DFT results

1. Ba2Cu8S7 [I-4m2]: r²SCAN computed energy gap 0.0 eV
2. wurtzite MnO [P63mc]: HSE formation energy per atom -1.9 eV atom⁻¹ [lab value: MnO (Fm-3m): formation enthalpy -385.2 kJ/mol, or -1.996 eV/atom (powder, tabulated thermochemical value)]